Calculated properties

Compound; Space group; Case; Method; Theoretical band gap [eV]; experiment
cubic trivanadium silicide; -; ε = -3% along [110], all other strain components zero; MS-PBEl; 0.00; unstrained V3Si (Pm-3n): band gap 0 eV (a metal, no gap)
monoclinic Zr2SnS6; C2/m; -; HSE06+D3(BJ); 1.22; -
monoclinic Cu2HfSe3; C2/m; -; HISS+SOC; 1.51; -
2H-germanium carbide; -; -; LAK; 3.17; -